Computed values

Calculations on InN in P6_3mc with r²SCAN yield a volume of 16 Å³ per atom. Calculations on ordered Hg0.5Cd0.5P2 in Pc with r2SCAN+rVV10 yield a volume of 23 Å³ per atom. With r²SCAN, we obtain for N4Ta9 in R-3m a volume of 14 Å³ per atom. Calculations on CaLa4O13Si3 in P-3 with r2SCAN+rVV10 yield a volume of 14 Å³ per atom. With BEEF-vdW, we obtain for Ga2TiZn in P4/mmm a volume of 16 Å³ per atom. With r²SCAN, we obtain for CoPt3 in R-3m a volume of 14 Å³ per atom. Measurements on CoPt3 (Pm-3m) find a volume of 14.06 Å³/atom (diffraction). With r2SCAN+U, we obtain for sarcopside-type Ni3O8P2 in P2_1/c a volume of 11 Å³ per atom. As measured, it has a volume of 10.65 Å³/atom (diffraction). Calculations on NH4C2HO4N6 in P2_1/c with r2SCAN+rVV10 yield a volume of 9 Å³ per atom. Experimentally, it has a volume of 9.37 Å³/atom (153 K, diffraction). With r2SCANh, we obtain for As32Ge7Si8TiZn16 in P-4 a volume of 22 Å³ per atom. With r2SCAN+rVV10, we obtain for AsCuF6 in R-3 a volume of 12 Å³ per atom. With r²SCAN, we obtain for CrNi2P4W in Pmmn a volume of 13 Å³ per atom. With HSE, we obtain for AgInS4Zn2 in Pmn2_1 a volume of 22 Å³ per atom. With r²SCAN, we obtain for La3Co4Si3BI in Imm2 a volume of 20 Å³ per atom. Calculations on Y5Ni2IF in I4/mcm with r²SCAN yield a volume of 23 Å³ per atom. With r2SCAN-L, we obtain for Cu12Ga3Ni in P6_3/mmc a volume of 12 Å³ per atom. With GGA-PBEsol, we obtain for Cd30RaS31 in R-3 a volume of 20 Å³ per atom.